With r2SCAN+SOC, we obtain for a neutral Ta vacancy defect in CaTaPd₆ (P4/mmm, no. 123) (32-atom supercell) (remark: doubtful) a density of states within about 0.4 eV of the Fermi level of 0.657 states/eV per atom. Calculations on neutral antisite Ga on the P sublattice in Ga₃NP₂ (Imm2, no. 44) (30-atom supercell, elemental reference states) with HSE (remark: doubtful: it includes the strain energy of another functional's geometry) yield a formation energy of 2.8 eV. As measured, YScO3 (amorphous) has a band gap of 6.0 eV (film). With HSE, we obtain for Hf incorporated on the Y sublattice in yttrium scandate (Imma, no. 74) (1 out of 6) a calculated widest gap near the Fermi level of 4.703 eV and a calculated gap between filled and empty levels of 0.000 eV. Calculations on Sr5CaSn10 (Amm2) with SevenNet-0 (machine-learned potential) yield a transverse speed of sound in a polycrystal of 1.171 km/s and an elastic Debye temperature of 124.5 K. Calculations on Rh₄Pt₅ (I4/mmm, no. 139) with r²SCAN yield a lattice constant a of 8.230 Å, a lattice constant c of 3.877 Å, a density of 17.54 g/cm³, a mean distance to the nearest neighbour of 2.723 Å and a mean distance from Rh to its 12 nearest neighbours of 2.738 Å. Calculations on a neutral Te-on-Ge antisite in Sc7Ge2Te2 (Imm2) (33-atom cell) with GGA-PBEsol yield a density of states within about 0.4 eV of the Fermi level of 1.026 states/eV per atom. As measured, undoped Be2H4BNO3F2 (R32) has an optical gap of 8.12 eV (UV absorption edge). Calculations on Ge incorporated on the B sublattice in Be₂H₄BNO₃F₂ (R3, no. 146) (1 out of 4) with DD-RSH-CAM (remark: doubtful) yield a calculated widest gap near the Fermi level of 5.640 eV. With PBEsol+DMFT, we obtain for LaMn₂GeSi (I4mm, no. 107) a largest lasting moment of a d shell in the paramagnet of 2.134 μB and a largest instantaneous moment of a d shell of 2.749 μB.